TaBiBa$_2$O$_6$ (#87) was studied in LDA, where its atomic volume equals 15 Å³/atom.

tantalum pentoxide (#59) was studied in BLYP, where its atomic volume equals 14 Å³/atom. Experimentally, Ta2O5 (Pmmm) has a volume of 12.73 Å³/atom (diffraction).

Sn$_2$Zn$_3$Ag$_3$ (#6) (-0.5% equibiaxial strain in (010)) was studied in r²SCAN+rVV10, where its density of states within about 0.2 eV of the Fermi energy equals 0.284 states/eV per atom.

orthorhombic lanthanum scandate was studied in r²SCAN+rVV10 (remark: doubtful: it includes the strain energy of another functional's geometry), where its relative energy E$_{rel}$ (reference: P3m1 structure) equals -237.7 meV per atom.

Within SevenNet-0 (machine-learned potential), WCo3 (Pm-3m) (remark: without LO-TO splitting) is found to have a highest phonon wavenumber at q = 0 (without LO–TO splitting) of 223 cm-1.

Within PBEsol, TiPd2Ag (Fm-3m) is found to have a density of states within about 0.2 eV of the Fermi energy of 0.996 states/eV per atom and an average electron speed at the Fermi level of 3.439 10⁵ m/s.

Within r²SCANh, ordered Ba0.5Ca0.5TiO3 (#123) (-2% uniaxial strain along [001]) is found to have a computed energy band gap of 3.0 eV.

Within PET-OMat-S (machine-learned potential), TaSiCSn (#25) (at p = 5 GPa) is found to have an atomic volume of 16 Å³/atom.